Computed values

K₂GeOS₂ [C2/m] by r2SCAN → volume 25.6 Å³ per atom
InAsTe [Pnma] by r²SCAN+rVV10 → formation energy -0.24 eV per atom
FeGa₆Si₂ [P6̄2m] by r2SCAN → magnetic moment 0.00 μB per atom
KSnCl3 [Pm-3m] by HSE06 → calculated least direct gap 1.08 eV
Sr6N3HBr2 [P-3m1] by r2SCAN → bulk modulus 47 GPa
CuCrS₂ (copper chromium disulfide) [R3m] by HSE06 → calculated band gap 1.54 eV; vs expt.: CuCrS2 (R3m): band gap = 0.83 eV (nanostructure, UV-vis-NIR absorption)
Mn₄Co₃ [R3̄] by PBEsol+DMFT at 600 K with a fixed double counting, paramagnetic → paramagnet's gap by DMFT 0.0 eV, largest instantaneous local moment along one axis by DMFT 3.49 μB, paramagnet's largest lasting local moment along one axis by DMFT 3.27 μB
LaMn₆Ge₆ [P6/mmm] by r2SCAN → formation energy -0.20 eV per atom